Simulation summary

We ran hybrid DFT (HSE06) on CsLiSe3Th (Cmcm, No. 63) and found that its calculated minimum direct energy gap is 3.20 eV.
We ran hybrid DFT (HSE06) on AsBaHO3 (P21/m, No. 11) and found that its calculated minimum direct energy gap is 5.07 eV.
We ran hybrid DFT (HSE06) on CO2Ti2 (P-3m1, No. 164) and found that its calculated minimum direct energy gap is 1.40 eV.
We ran r2SCAN+rVV10 on C2HfMg2 (P-3m1, No. 164) and found that its calculated minimum direct energy gap is 1.18 eV and its calculated band gap in the presence of spin-orbit coupling is 0.13 eV.
We ran hybrid DFT (HSE06) on F6Li2Si (P-31m, No. 162) and found that its calculated minimum direct energy gap is 11.26 eV.
When Cs4MoO5 (I4, No. 79) is calculated with hybrid DFT (HSE06), the calculated minimum direct energy gap is 4.42 eV.
We ran hybrid DFT (HSE06) on LiI·H2O (Pmma, No. 51) and found that its calculated minimum direct energy gap is 5.01 eV.
When K2AgCl3 (Imm2) is calculated with r2SCAN+rVV10, the calculated minimum direct energy gap is 3.33 eV.
When PdRuAs2S2 (P21) is calculated with hybrid DFT (HSE06), the calculated minimum direct energy gap is 1.30 eV.
When CdP2 (Pna21, No. 33) is calculated with HSE06+D3, the calculated minimum direct energy gap is 2.49 eV, the crystal density is 4.30 g/cm³ and the energy relative to competing phases is -17 meV/atom. Experimentally, it has a density of 4.19 g/cm³ (α, single crystal, directly measured density). Experimentally, CdP2 (P43212) has a band gap of 2.02 eV (single crystal, 293 K).
We ran hybrid DFT (HSE06) on InLiSe (Aem2, No. 39) and found that its calculated minimum direct energy gap is 1.67 eV.
When PbSn2Cl6 (P212121) is calculated with hybrid DFT (HSE06), the calculated minimum direct energy gap is 4.26 eV.
We ran hybrid DFT (HSE06) on defect chalcopyrite Hg2Se4Sn (I-4, No. 82) and found that its calculated minimum direct energy gap is 1.09 eV, its crystal density is 6.78 g/cm³ and its energy relative to competing phases is -3 meV/atom. When it is measured, the density is 7.03 g/cm³ (thiogallate (defect chalcopyrite), directly measured density).
When BaFNbO3 (Cmc21, No. 36) is calculated with hybrid DFT (HSE06), the calculated minimum direct energy gap is 5.43 eV.
When O4PmTa (P21/c, No. 14) is calculated with hybrid DFT (HSE06) (remark: 4f levels left out), the calculated minimum direct energy gap is 5.40 eV.
We ran HSE06+D3 on BrFSn (P4/nmm, No. 129) and found that its calculated minimum direct energy gap is 2.87 eV, its crystal density is 5.78 g/cm³ and its energy relative to competing phases is 28 meV/atom.